First-principles data

[r2SCAN+rVV10] Ca2BiI (R-3m): magnetic moment per atom = 0.00 Bohr magnetons per atom
[r2SCAN+D4] FeOCl-type titanium nitride bromide: magnetic moment per atom = 0.00 Bohr magnetons per atom
[DFT (PBEsol)] MgSnF6 (Fm-3m): magnetic moment per atom = 0.00 Bohr magnetons per atom
[r2SCAN+rVV10] K2AgTaS4 (Fddd): magnetic moment per atom = 0.00 Bohr magnetons per atom
[hybrid DFT (HSE06)] rubidium tellurite (C2/m): magnetic moment per atom = 0.00 Bohr magnetons per atom
[DFT (r2SCAN)] dipotassium magnesium dicarbonate (R-3m): magnetic moment per atom = 0.00 Bohr magnetons per atom
[DFT (r2SCAN)] L12 ScAl3 (Pm-3m): magnetic moment per atom = 0.00 Bohr magnetons per atom
[DFT (r2SCAN)] Nb4FeSi (P4/mcc): magnetic moment per atom = 0.00 Bohr magnetons per atom
[r2SCAN+rVV10] Cs2AgLuCl6 (Fm-3m): magnetic moment per atom = 0.00 Bohr magnetons per atom
[DFT (PBEsol)] Sc2Pt3Si2 (Pbam): magnetic moment per atom = 0.00 Bohr magnetons per atom
[DFT (r2SCAN)] L10 PtZn: magnetic moment per atom = 0.00 Bohr magnetons per atom
[DFT (r2SCAN)] L10 CoPt: magnetic moment per atom = 1.22 Bohr magnetons per atom [experiment: net moment 1.2 μB/atom]